Simulation summary

| crystal | space group | case | method | result | experiment |
|---|---|---|---|---|---|
| polar orthorhombic ZrO<sub>2</sub> | - | Cd at the Zr position, 25% Cd | DFT-HSE06 | calculated max. energy gap near E<sub>F</sub> 3.095 eV; calculated gap between the highest occupied and lowest unoccupied levels 0.348 eV; M<sub>tot</sub> per cell 2 Bohr magnetons; largest on-site spin moment 0.731 Bohr magnetons | undoped ZrO2 (phase not stated): band gap = 5.8 eV (indirect) |
| RbNaMg<sub>2</sub>P<sub>2</sub> | #99 | Cs at the Rb position, 1 in 8 | ωB97X | calculated max. energy gap near E<sub>F</sub> 6.127 eV; calculated gap between the highest occupied and lowest unoccupied levels 6.127 eV | - |
| ZnTe | #216 | - | DFT-HSE06 | calculated max. energy gap near E<sub>F</sub> 2.305 eV; calculated gap between the highest occupied and lowest unoccupied levels 2.305 eV | band gap = 2.25 eV (sphalerite, at Γ) |
| Ga<sub>2</sub>Se<sub>2</sub>Te | #109 | - | DD-r2SCANH+SOC | calculated max. energy gap near E<sub>F</sub> 2.803 eV; calculated gap between the highest occupied and lowest unoccupied levels 2.803 eV | - |
| kesterite Cu2ZnGeS4 | I-4 | Ga substituting for Ge, 1 in 4 | DFT-HSE06 | calculated max. energy gap near E<sub>F</sub> 1.905 eV; calculated gap between the highest occupied and lowest unoccupied levels 0.000 eV | undoped Cu2ZnGeS4 (I-4): band gap = 2.11 eV (10 K, optical transmission) |
| ordered Cs<sub>0.75</sub>Rb<sub>0.25</sub>Br | #139 | Ba at the Rb position, 1 in 5 | DFT-HSE06 | calculated max. energy gap near E<sub>F</sub> 5.153 eV; calculated gap between the highest occupied and lowest unoccupied levels 0.000 eV | - |
| HfSn<sub>2</sub>GeO<sub>8</sub> | #115 | neutral O vacancy (next to 1 Hf and 2 Sn), 24-atom cell | GW (G₀W₀@r2SCAN) | calculated max. energy gap near E<sub>F</sub> 3.728 eV; calculated gap between the highest occupied and lowest unoccupied levels 3.728 eV | - |
| TaCl<sub>4</sub> | #12 | - | GW (G₀W₀@HSE06) | calculated max. energy gap near E<sub>F</sub> 3.025 eV; calculated gap between the highest occupied and lowest unoccupied levels 3.025 eV | - |
| 8H-SiC | - | Fe at the Si position (site 1 of 4), 12.5% Fe | DD-PBE0 | calculated max. energy gap near E<sub>F</sub> 0.958 eV; calculated gap between the highest occupied and lowest unoccupied levels 0.958 eV | undoped SiC (8H, P63mc): band gap = 2.86 eV (indirect, exciton gap) |
| ceria (CeO<sub>2</sub>) | #225 | Ge at the O position, 6.25% Ge | DFT-HSE06 | calculated max. energy gap near E<sub>F</sub> 2.126 eV; calculated gap between the highest occupied and lowest unoccupied levels 1.061 eV | undoped CeO2 (Fm-3m): band gap = 3.15 eV |
| Al2PBi | I-42d | C substituting for P, 1 in 8 | DFT-HSE06 | calculated max. energy gap near E<sub>F</sub> 1.201 eV; calculated gap between the highest occupied and lowest unoccupied levels 0.000 eV | - |
| Hg<sub>6</sub>SSe<sub>5</sub> | #5 | I at the Se position (site 2 of 3), 1 in 15 | DFT (LDA) | calculated max. energy gap near E<sub>F</sub> 0.511 eV; calculated gap between the highest occupied and lowest unoccupied levels 0.000 eV | - |
| alpha-cristobalite GeO<sub>2</sub> | - | - | DFT (LDA) | calculated max. energy gap near E<sub>F</sub> 3.403 eV; calculated gap between the highest occupied and lowest unoccupied levels 3.403 eV | GeO2 (rutile, P42/mnm): band gap = 4.68 eV |
| BaN<sub>3</sub>Cl | #11 | neutral N vacancy (2-fold site), 30-atom cell | B1WC | calculated max. energy gap near E<sub>F</sub> 3.709 eV; calculated gap between the highest occupied and lowest unoccupied levels 1.669 eV; M<sub>tot</sub> per cell 1 Bohr magnetons | - |
| AgCN<sub>4</sub>H<sub>4</sub> | #2 | Cd at the Ag position, 1 in 4 | HSE06+D3(BJ) | calculated max. energy gap near E<sub>F</sub> 2.042 eV; calculated gap between the highest occupied and lowest unoccupied levels 0.930 eV; M<sub>tot</sub> per cell 1 Bohr magnetons; largest on-site spin moment 0.230 Bohr magnetons | - |
| K4OBr2 | I4/mmm | - | DFT (LDA) | calculated max. energy gap near E<sub>F</sub> 0.809 eV; calculated gap between the highest occupied and lowest unoccupied levels 0.809 eV | - |